DFT results

monoclinic Al5Ga3As8 (Cm, monoclinic), uniaxial strain ε = +2.25% along [001] by DFT-r2SCAN -> mean atomic volume 23.1 A^3/atom
tetragonal InCs2H5 (P4/mmm, tetragonal), uniaxial strain ε = +1% along [110] by DFT-HSE06 -> lattice parameter a 6.585 Å, cell parameter along the c axis 4.127 Å, density 3.579 g/cm3, average distance from each atom to its closest neighbor 2.240 Å, minimum distance from In to its nearest neighbors 1.920 Å, d_max from In to its first coordination shell 2.063 Å
Rb2SiSb2 (Ibam) by SevenNet-0+D3(BJ) (machine-learned potential) -> mean atomic volume 38.0 A^3/atom
tetragonal Al2Zr (I41/amd, tetragonal) by PET-OMat-S (machine-learned potential) -> bulk elastic modulus 101 GPa
rhombohedral Al2Co5 (R-3m, rhombohedral) by PBEsol+DMFT -> calculated bandgap 0.00 eV
monoclinic AlGaAs2 (Cm, monoclinic) by DFT (LDA) -> effective mass of electrons 0.07 m0
Ti6CuTe2 (P-62m), on the lattice of Zr6CuTe2 by PBEsol+DMFT -> calculated bandgap 0.00 eV
tetragonal Zn4CdS3Se2 (I-4m2, tetragonal) by DFT-PBEsol -> formation energy from the elements -0.71 eV atom⁻¹
tetragonal PtMn3 (P-4m2, tetragonal), (100) biaxial strain, ε = +4.5% by DFT-PBEsol -> net spin moment 0.00 Bohr magnetons per atom
rhombohedral Bi2Au3KRb2 (R-3m, rhombohedral) by DFT-r2SCAN -> mean atomic volume 33.9 A^3/atom
fluorite-type PbO2, at p = 4.5 GPa by vdW-DF2 -> DOS within ~0.2 eV of EF 0.431 states/eV per atom, average electron speed at the Fermi level 1.851 10⁵ m/s
tetragonal AlGaIr2Mn2Ti2 (P-4m2, tetragonal) by DFT-PBEsol -> DOS within ~0.2 eV of EF 0.821 states/eV per atom, spin polarisation near the Fermi level -89.32 %, largest atomic spin magnetic moment 1.063 Bohr magnetons, magnetocrystalline anisotropy energy E_MCA (positive favors an easy axis) -0.004 meV per atom, K_MCA (> 0 for an easy axis) -0.045 MJ/m³, μ_orb of the most magnetic element 0.088 Bohr magnetons
FrCu3S2 (P-3m1) by DFT-HSE06 -> effective mass of electrons 0.46 m0
monoclinic C5H5NO3S (P21/c, monoclinic) by HSE06+D3 -> lattice parameter a 5.300 Å, lattice parameter b 15.35 Å, cell parameter along the c axis 7.739 Å, density 1.816 g/cm3, average distance from each atom to its closest neighbor 1.192 Å, angle β between the conventional lattice vectors a and c 112.3 deg [experiment: a = 5.428 Å (single crystal, 298 K, single-crystal X-ray diffraction, on the paper's own axes)]
Pd2Ni2GeSi (P4mm) by PET-OMat-S (machine-learned potential) (remark: without LO-TO splitting) -> ω_max(Γ) 401 cm^-1
trigonal PbSrH2O2ClBr (P3m1, trigonal), +1.6% strain along the [11-20] axis, no transverse cell relaxation by DFT (LDA) -> direction-averaged hole mass mh (harmonic mean) 1.808 m0, strain energy 0.996 meV per atom, uniaxial normal stress (compression negative) 1.082 GPa
HfPo (P63/mmc) by DFT-HSE06 -> formation energy from the elements -0.12 eV atom⁻¹
orthorhombic Ga2SbP (Pmc21, orthorhombic), at the lattice parameters of Ga2AsP by GW (G₀W₀@HSE06) -> calculated bandgap 1.18 eV
orthorhombic C10H6P4O4 (Fmmm, orthorhombic) by r²SCAN+D3(BJ) -> mean atomic volume 13.6 A^3/atom
orthorhombic Si4Ge3Sn (Pmm2, orthorhombic), (010) biaxial strain, ε = +4.5% by revTPSS -> strain energy 44.88 meV per atom, direction-averaged in-plane stress σip (positive for tension) 6.495 GPa
hexagonal PdSe (P63/mmc, hexagonal) by r²SCAN+rVV10 -> DOS within ~0.2 eV of EF 0.486 states/eV per atom, relative total energy (R-3m phase taken as zero) -72.66 meV per atom
monoclinic CsHS (P21/m, monoclinic) by HISS -> calculated direct gap Eg,dir 4.694 eV
monoclinic Al2IrSr2 (C2/m, monoclinic) by MACE-MPA-0 (machine-learned potential) -> bulk elastic modulus 40 GPa
SrCaB4C4 (P4/nbm) by DFT-HSE06 -> mean atomic volume 11.2 A^3/atom